First-principles data

Compound; Symmetry; Method; Computed band gap [eV]; experiment
Mo₃Rb₂CsF₁₂; R3̄m, #166; DFT-HSE06; 3.64; -
Ca2Cu4AsP3; P-4m2; DFT-r2SCAN; 0.00; -
SrSe₂O₅; P1̄, #2; DFT-HSE06; 4.74; -
Rh₂O₃(II); -; DFT-HSE06; 2.54; Rh2O3 (I, R-3c): band gap 1.4 eV
GaK₂Sb₂; Pnma, #62; DFT-HSE06; 1.58; -
InBO₃; Pnma, #62; DFT-HSE06; 4.55; InBO3 (R-3c): band gap 5.4 eV (powder)
Ag2ZrF6; C2/c; DFT-HSE06; 4.25; -
Sc₄CCl₆; Pbam, #55; DFT-HSE06; 0.00; -